DFT results

Within DFT-r2SCAN, a (112) slab of tetragonal ZnInAlSe4 (zinc indium aluminum selenide) [I-4] is found to have a surface energy of 0.6 J/m².
monoclinic AlCu2InS2Se2 [C2] was studied in DFT-HSE06, where its volume equals 22 Å³ per atom.
tetragonal GeHTi2 [I4/mcm] was studied in linear response in r2SCAN, where its electron-phonon coupling λ in r2SCAN, with any correction for spin-orbit coupling equals 0.28.
Within r2SCAN+rVV10, rhombohedral Zr2Nb2C3 (zirconium niobium carbide) [R-3m] is found to have a net moment of 0.0 μB per atom.
Within DFT-r2SCAN, a (10-12) slab of hexagonal Ca3CrS5 (calcium chromium sulfide) [P63/mcm] is found to have a surface energy of 0.7 J/m².
The (132) surface of La2Ti2O7 [C2/m] was studied in DFT-r2SCAN (remark: perhaps lowered by a distortion), where its surface energy equals 0.8 J/m².
Within r2SCAN+rVV10, Rb3ZrS3 [C2/m] is found to have an energy of formation of -1.5 eV per atom.
Within DFT-r2SCAN, MgZnO2 [Pna21] (temperature: 300) is found to have a lattice thermal conductivity along c at 300 K by the Boltzmann equation in r2SCAN of 28.58 W/(m K).
K2MnBr5 [I4mm] was studied in r2SCAN+rVV10, where its energy of formation equals -1.4 eV per atom.
rock-salt PrN [Fm-3m] was studied in DFT-r2SCAN, where its density equals 7.25 g/cm³ and its energy above competing phases equals -238 meV/atom. As measured, it has a density of 7.46 g/cm³ (cubic, 298 K).
orthorhombic Ag2GeS3 [Cmc21] was studied in HSE06+D3, where its theoretical band gap equals 1.8 eV. As measured, Ag2GeS3 (Cmc21) has a band gap of 1.98 eV (optical absorption edge).
Within DFT-r2SCAN, osbornite (titanium nitride) is found to have a shear modulus of 203 GPa and a Young's modulus of 495 GPa. Experimentally, it has a shear modulus of 210 GPa (polycrystal, 298 K) and a Young's modulus of 440 GPa.
Within Boltzmann equation in PET-OMat, on a structure that the potential relaxed and DFT didn't, monoclinic Ba2CoF14MgV2 [C2/c] (temperature: 300) (remark: without scattering by spins) is found to have a lattice thermal conductivity along b at 300 K by the Boltzmann equation in a learned potential of 0.94 W/(m K) and a lattice thermal conductivity along c at 300 K by the Boltzmann equation in a learned potential of 1.14 W/(m K).
Within DFT-r2SCAN, cubic Hf3AlC4 (hafnium aluminum carbide) [Pm-3m] is found to have a bulk modulus of 226 GPa.
Within r2SCAN+U, MgCoTi(PO4)3 [R3c] (remark: without scattering by spins) is found to have a lattice thermal conductivity along a at 300 K by the Boltzmann equation in r2SCAN+U of 3.17 W/(m K), a lattice thermal conductivity along b at 300 K by the Boltzmann equation in r2SCAN+U of 3.17 W/(m K), a lattice thermal conductivity along c at 300 K by the Boltzmann equation in r2SCAN+U of 2.69 W/(m K), a lattice thermal conductivity in its best direction at 300 K by the Boltzmann equation in r2SCAN+U of 3.17 W/(m K) and a mean lattice thermal conductivity with one isotope of each element at 300 K by the Boltzmann equation in r2SCAN+U of 3.01 W/(m K).
Within DFT-r2SCAN, CuSi2P3 [Cc] is found to have a volume of 18 Å³ per atom.